PBEsol run on Mn2CuAl (space group Pmmm), +2.25% shear strain between [010] and [100] (remark: doubtful) finished: shear stress τ = 2.870 GPa
PBE run on indium aluminum antimonide (InAlSb2) (space group Pmn21, no. 31), -1.5% biaxial strain in the (100) plane finished: atomic volume = 33 Å^3/atom
PBEsol run on Lu2TiCoO6 (space group Fm-3m) finished: density = 8.684 g/cc, mean NN distance = 2.023 Å, cell length a = 7.505 Å, ⟨d⟩ from the Lu site to its 12 NNs = 2.654 Å
PET-OMat-S (machine-learned potential) run on hafnium tantalum niobium carbide (Hf2TaNbC4) (space group C2/m, no. 12), -0.5% biaxial strain in the (001) plane finished: E_strained − E_unstrained = 1.102 meV per atom, mean in-plane stress (negative in compression) = -2.986 GPa
PBEsol run on hafnium molybdenum nitride (HfMo2N3) (space group C2/m, no. 12), +2.4% biaxial strain in the (010) plane finished: cell length a = 12.79 Å, unit-cell parameter b = 2.869 Å, c-axis lattice parameter = 7.745 Å, density = 10.67 g/cc, mean NN distance = 2.200 Å, distance from molybdenum to the closest atom in its first coordination shell = 2.185 Å
PBEsol run on Sc3InGa2N6 (space group C2) finished: E_f = -1.0 eV atom⁻¹
PBEsol run on potassium gold arsenide (K2AuAs) (space group Cmcm, no. 63), -1% biaxial strain in the (001) plane finished: atomic volume = 28 Å^3/atom
PBE run on CuAu-ordered GaAlN2 (space group P-4m2, no. 115) finished: atomic volume = 11 Å^3/atom
LDA run on bismuth arsenide (Bi7As3) (space group Cm, no. 8) finished: Voigt–Reuss–Hill shear modulus = 19.37 GPa, aggregate Young's modulus Y (VRH) = 50.55 GPa
r2SCAN run on VPO5 (space group C2/c, no. 15) finished: atomic volume = 11 Å^3/atom; vs lab value: VPO5 (Pnma): volume 11.87 Å³/atom (diffraction)
PBEsol run on TiWO5 (space group Amm2), +3.6% biaxial strain in the (001) plane (remark: doubtful: the average over energy may be far from the value at the Fermi level itself, and can even change the other way) finished: electronic density of states near the Fermi level (within about 0.2 eV) = 0.091 states/eV per atom
PBE run on Al6P4AsSb (space group Cm, no. 8) finished: ⟨d⟩ from the Al site to its 4 NNs = 2.454 Å